Simulation summary

PBEsol predicts that Co2PdNi2 (R-3m) (at 10 GPa) has a cell parameter a of 2.507 Å, a cell length c of 30.25 Å, a mass density of 10.34 g/cm³, an average nearest-neighbour interatomic distance of 2.417 Å, a shortest center-to-vertex distance in the Ni coordination polyhedron of 2.395 Å and a maximum first-shell bond length around nickel of 2.507 Å.

AM05+U predicts that DyMn₂Si₂ (I4/mmm) has a DOS within ~0.2 eV of EF of 1.399 states/eV per atom, a spin polarization near EF of -63.26 % and a max. atomic spin moment ms of 4.504 μ_B.

PBEsol gives ScInSi₂O₇ (C2) (-1% biaxial strain parallel to (001)) a maximum first-shell bond length around scandium of 2.151 Å and a relative change in the (001) interplanar spacing of 1.087 %.

PBE gives Ca₂SbPO₆ (Fm3̄m) a cell parameter a of 7.880 Å, a mass density of 4.464 g/cm³ and an average nearest-neighbour interatomic distance of 1.994 Å.

PBEsol predicts that Sr2HfTiO6 (I4/m) (+0.8% biaxial strain in the (110) plane) has an energy difference ΔE with respect to the unstrained lattice of 1.764 meV atom⁻¹ and a mean in-plane stress σ∥ (positive = tensile) of 3.037 GPa.

r²SCAN gives Ag₃Bi₂AsSe₆ (P3̄m1) (using the Ag₃Bi₂SbSe₆ cell parameters) a calculated bandgap energy of 0.0 eV.

LDA predicts that InGaAl2O6 (Cm) has a hole effective mass mh* harmonically averaged over directions of 4.746 m_e.

PBE gives IrNiGe₂ (Pmn2₁) an atomic volume of 15 A^3/atom.

PBEsol gives SnCdO₂ (P4mm) a hole effective mass mh* harmonically averaged over directions of 0.687 m_e.

r²SCAN predicts that platinum silicide (PtSi) (F4̄3m) (pressure: 12 GPa) has a DOS within ~0.2 eV of EF of 0.371 states/eV per atom, a ⟨vF⟩ of 10.19 10⁵ m/s and a ΔH relative to Pnma of 576.0 meV atom⁻¹.

PBE predicts that GaInAsSb (R3m) has a ΔEf of -0.2 eV/atom.

WC predicts that SrFeO₂ (P4/mmm) (spins antiparallel between neighbouring (110) planes) has a max. atomic spin moment ms of 3.233 μ_B and an energy relative to the ferromagnetically initialized state of 118.2 meV per Fe atom. In experiments on SrFeO2 (P4/mmm), the ordered moment is 3.6 μB (for Fe, 10 K, neutron powder diffraction).